DFT results

PbTe2 (space group I4/mcm) by GGA-PBEsol → volume 31.9 Å³/atom
SnZnCu2S4 (space group I-42m) by DFT-LDA → volume 18.8 Å³/atom; vs measured: SnZnCu2S4 (I-4): volume = 20.02 Å³/atom (293 K, diffraction)